Calculated properties

According to PBEsol, W3GaC2 [P63/mmc] has a volume of 12.2 Å³/atom.
According to r²SCAN+D3(BJ), Zr₃S₄Te₂ [P3m1, No. 156] (at 1.5 GPa) has a volume of 24.3 Å³/atom.
According to optPBE-vdW, C₁₆H₆F₄N₂O₂ [P2₁/c, No. 14] (at 4 GPa) has a volume of 8.9 Å³/atom. Experiment gives C16H6F4N2O2 (P21/c) at ambient pressure a volume of 10.29 Å³/atom (100 K, diffraction).
According to LDA, Ga4NPAs2 [P-4m2] has a volume of 18.6 Å³/atom.
At the Hartree-Fock level, Ga₃Al₃P₄N₂ [P3m1, No. 156] shows a volume of 17.5 Å³/atom.
At the GFN1-xTB (tight binding) level, SiSn [P3m1, No. 156] shows a volume of 27.5 Å³/atom.
According to SCAN, lead monotelluride [P6₃/mmc, No. 194] has a volume of 34.7 Å³/atom. In the lab, PbTe (Fm-3m) shows a volume of 33.60 Å³/atom (diffraction).
According to SCAN, GaBN₂ [R3m, No. 160] has a volume of 8.6 Å³/atom.
At the SG4 level, Ge4SiC [P3m1] (-3% biaxial strain in the (0001) plane) shows a volume of 17.4 Å³/atom.
At the HSE06 level, lanthanum yttrium oxide (La₇YO₁₂) [Pm, No. 6] (+1.6% biaxial strain in the (001) plane) shows a volume of 15.8 Å³/atom.
At the rVV10 level, C28H15N5 [P-1] shows a volume of 10.2 Å³/atom. In the lab, C28H15N5 (P-1) shows a volume of 10.91 Å³/atom (293 K, diffraction).
According to r2SCAN, Sc₄CSeS₂ [P-1, No. 2] has a volume of 17.1 Å³/atom.